At the r²SCAN+D3(BJ) level, TiNb3S8 (R3m) shows a net magnetic moment μ of 0.25 Bohr magnetons per atom.
When HgTe (zinc blende, F-43m) is measured, the highest zone-centre phonon is 116 cm⁻¹ (film, 1.5 K, resonant Raman scattering). According to DFT (r2SCAN), coloradoite (HgTe) (-4.5% biaxial strain in the (001) plane) (remark: without LO-TO splitting) has a highest Γ-point phonon frequency of 117 cm^-1.
At the DFT (PBEsol) level, Cs2InBiI6 (R-3) shows an electron effective mass m* of 0.11 m0.
According to OFR2, Ag₂Mg₃Sr (P6/mmm, No. 191) has a cell volume per atom of 23.4 Å^3/atom.
At the DD-r²SCANH level, BrFr₆ISe₂ (P6̄m2, No. 187) (-1% biaxial strain in the (0001) plane) shows a computed Eg^dir of 3.376 eV.
At the DFT (PBEsol) level, CdS₃TeZn₃ (Cm, No. 8) (+1.5% uniaxial strain along [100]) shows a frequency of the lowest Γ-point optical mode (negative values denote imaginary frequencies) of 26.86 cm^-1.
According to DFT (r2SCAN), Al₂AuCuSe₄ (I4̄, No. 82) (+2.25% shear strain between [100] and [001]) has a computed energy gap of 1.22 eV.
According to DFT (PBEsol), InMgNi (I4mm, No. 107) (on the lattice of MgPtIn) has a basal-plane ρλ of 10.88 10⁻¹⁶ Ω m² and a ρ0λ along c of 13.26 10⁻¹⁶ Ω m².
At the TM level, W4C2SiGe (P-6m2) shows a cell volume per atom of 12.9 Å^3/atom.
At the DFT (LDA) level, Br₂CdO₂Sn₂ (C2/m, No. 12) shows a cell volume per atom of 21.3 Å^3/atom.
At the BEEF-vdW level, AgCaCdLa (P4mm, No. 99) shows a density of states within about 0.2 eV of the Fermi energy of 0.880 states/eV per atom and a mean magnitude of the group velocity on the Fermi surface of 3.201 10⁵ m/s.
At the r²SCAN+rVV10 level, rock-salt PbSe (Fm-3m) (-0.5% biaxial strain in the (110) plane) shows an energy difference ΔE with respect to the unstrained lattice of 0.471 meV atom⁻¹ and an avg. in-plane stress (+ = tension) of -0.523 GPa.